At the r2SCAN level, hydrogen substituting for oxygen (H_O) (next to 3 Ca and 3 Sr) in trigonal Sr2CaO3 (P-3m1, no. 164) (under -2.4% of biaxial strain in the (0001) plane ({111} on the underlying cubic axes), 1 in 12) (remark: doubtful) shows a total magnetization of the cell of 0.000 μB and a highest spin moment of any atom of 0.000 μB.
According to PBEsol+U, the (11-20) surface plane of rhombohedral NaCrSe2 (R-3m, no. 166) (7.4 Å film) has a net spin moment of 0.8 μ_B/atom.
At the PBE level, orthorhombic Rb2PbO3 (Cmc21, no. 36) shows an a-axis lattice constant of 11.16 Å, a cell parameter along the b axis of 7.481 Å and a unit cell dimension c of 6.137 Å. Experiment gives it a = 10.84, b = 7.49, c = 6.01 Å (on the paper's own axes).
According to PBE+D3(BJ), a neutral Te-on-Se antisite (site 2 of 6) in TeSe5 (P1) (36-atom cell) has an average outward breathing displacement of the defect's nearest neighbours of 0.106 Å and a largest atomic shift in the host crystal of 0.118 Å.
According to r2SCAN, orthorhombic ordered Sn0.25Ge0.125Si0.625 (Amm2, no. 38) (remark: doubtful: the gap is so narrow that the bands may be inverted) has an electron effective mass of 0.27 m_0.
At the LDA level, the (001) surface of MnSe (Fm-3m) (5.1 Å film) shows a net spin moment of 2.0 μ_B/atom.
At the r2SCAN0 level, neutral bismuth on the tellurium site (Bi_Te) (site 1 of 6) in monoclinic ScBi2SbTe6 (Cm, no. 8) (30-atom cell) shows a theoretical largest energy gap near the Fermi level of 0.504 eV and a theoretical electronic gap between occupied and empty levels of 0.000 eV.
At the PBE+D3(BJ) level, a sheet of W2SSe3 (C2/m) (2 layers) shows a cleaving energy of 0.6 J m⁻².